Calculated properties

Q: What does HSE give for monoclinic Sn<sub>2</sub>Fr<sub>4</sub>S<sub>5</sub> (Cm)?
A: The calculated band gap is 2.95 eV.

Task: estimate the r²SCAN result for natisite-type TiNa<sub>2</sub>GeO<sub>5</sub>.
Answer: formation energy -2.44 eV per atom

Q: What does r²SCAN give for rhombohedral Mn<sub>3</sub>Ni<sub>2</sub>O<sub>8</sub> (R-3m)?
A: The magnetic moment is 0.69 μB per atom.

Task: estimate the r²SCAN+U result for CaIrO3-type NiNaF<sub>3</sub>.
Answer: volume 11.0 Å³ per atom
Experimentally, NiNaF3 (Cmcm) has a volume of 11.26 Å³/atom (293 K, diffraction).

Q: What does GGA-PBE give for hexagonal Cu<sub>2</sub>Ca (P6/mmm)?
A: The formation energy is -0.11 eV per atom.

Q: What does GGA-PBE give for monoclinic VMnO<sub>4</sub> (C2/c)?
A: The formation energy is -2.06 eV per atom.

Q: What does HSE give for orthorhombic HgNaCl<sub>3</sub> (Pnma)?
A: The calculated band gap is 3.96 eV.

Q: What does GGA-PBE give for cubic Pd<sub>3</sub>KSi (Pm-3m)?
A: The formation energy is -0.17 eV per atom.